Simulation summary

[r²SCAN] KCuC2 (P4/mmm): volume = 22 Å³/atom [expt.: KCuC2 (P42/mmc): volume = 22.92 Å³/atom (diffraction)]